MnZn intermetallic [Pm-3m, No. 221], (110) slab, film thickness 6.2 Å; PBEsol; mean NN distance: 2.545 Å; extent of the slab's atomic coordinates along the surface normal: 4.343 Å; minimum nearest-neighbour distance: 2.542 Å
hafnium zirconium niobium nitride (HfZrNbN3) [Imm2, No. 44], (010) slab, film thickness 6.7 Å; PBEsol; surface energy per unit area: 1.6 J m⁻²
ordered Ge0.75Si0.25O2 [P2/m, No. 10]; PBEsol; V/N: 9 A^3/atom
ordered ZnS0.25Se0.25Te0.5 [P3m1, No. 156], neutral point defect Va_Te (site 2 of 2), 32-atom supercell; r2SCAN; calculated width of the largest electronic gap close to E_F: 1.177 eV; calculated E_LUMO − E_HOMO: 1.177 eV
ordered Na0.5Li0.5O4Cl [Amm2, No. 38]; SCAN (remark: doubtful: the cell isn't fully relaxed); electron effective mass m*: 0.67 m_e
ordered BaSi0.5Ge1.5 [Imm2, No. 44]; PET-MAD-S 1.6 (machine-learned potential); formation enthalpy: -0.5 eV atom⁻¹
zinc oxide (ZnO) [F-43m, No. 216], point defect Al_Zn, 1 of 16 replaced; PET-OMat-S+D3(BJ) (machine-learned potential); substitutional energy: -2.9 eV
ferroelectric LiNbO3 [R3c], (11-20) surface, 7.7 Å film; PBEsol; calculated minimum direct band gap: 2.921 eV [measured: bulk LiNbO3 (R3c): smallest direct gap = 3.9 eV (single crystal, 298 K, direct transition)]
MoSSe [C2/m], sheet, 1 layer; BLYP; calculated E_g: 1.7 eV [measured: MoSSe (P3m1): band gap = 1.96 eV (film, 1 layer, 13 K, scanning tunnelling spectroscopy)]
ruthenium(IV) oxide (RuO2) [Pa-3, No. 205], (110) slab, film thickness 5.1 Å; r2SCAN; work function: 4.9 eV [measured: RuO2 (P42/mnm): work function = 4.95 eV (uniformly oxidised above 600 C)]
Sr-122 (SrFe2As2) [I4/mmm, No. 139], (100) slab, film thickness 4.0 Å; PBE (remark: doubtful); surface energy per unit area: 1.1 J m⁻²
CaAu2Cd intermetallic [Fm-3m, No. 225], (110) slab, film thickness 4.9 Å; AM05 (remark: doubtful); density of states within about 0.2 eV of the Fermi energy: 0.340 states/eV per atom
ordered In0.5Al0.5As0.5Sb0.5 [Pmm2, No. 25], neutral point defect Va_Al, 32-atom supercell; PBE (remark: doubtful); total spin moment m_s of the cell: 0.185 Bohr magnetons; highest spin magnetic moment among all atomic sites: 0.020 Bohr magnetons
Ga3AlAs4 [Cm], Cd substituting for Al (site 1 of 2), 1 in 4; LDA; calculated width of the largest electronic gap close to E_F: 0.352 eV; calculated E_LUMO − E_HOMO: 0.000 eV [measured: Ga0.75Al0.25As (alloy, F-43m): band gap = 1.81 eV (film, 300 K, direct, reflectivity)]
manganese cobalt copper antimonide (Mn2CoCuSb2) [R3m, No. 160], neutral point defect Va_Co, 24-atom supercell; PBE; mean radial displacement of the defect's first coordination shell (positive outward): -0.039 Å; displacement d_max of the most displaced host atom: 0.141 Å
ordered In0.75Ga0.25As [P3m1, No. 156]; PET-OMAD-S+D3(BJ) (machine-learned potential); formation enthalpy: -0.1 eV atom⁻¹
ZrTi2N3 [I4/mmm]; PBEsol; V/N: 10 A^3/atom
matlockite-type BaFI [P4/nmm], (100) surface, 11.5 Å film; HSE06@PBE; EA: 1.3 eV
TaW intermetallic, film with its surfaces parallel to the (010) planes, slab thickness ca. 9 Å, Miller indices {110} in the underlying cubic lattice, Mo substitution at the outermost Ta positions; PBEsol; mean NN distance: 2.679 Å; thickness between the outermost atoms: 6.675 Å; distance from a substituent to the closest unsubstituted atom of the slab: 2.694 Å
KF [Fm-3m], (001) surface, 21.3 Å film; PBE+D4 (remark: doubtful: it includes the strain energy of another functional's geometry); surface energy per unit area: 0.2 J m⁻²
CoNi2Al3 intermetallic [P4/mmm, No. 123], (110) slab, film thickness 4.0 Å; LDA; work function: 4.8 eV
TiTaSi4 [Amm2], (010) surface, 5.3 Å film; BLYP; work function: 4.0 eV
ZrGa2 [Cmmm], (010) surface, 13.0 Å film; PBE; work function: 3.9 eV
InGa2N3 [I-4m2], neutral Ga vacancy, under +2% of biaxial strain in the (001) plane (on the ordered crystal's own axes), 30-atom cell; PBEsol; mean radial displacement of the defect's first coordination shell (positive outward): 0.310 Å; displacement d_max of the most displaced host atom: 0.340 Å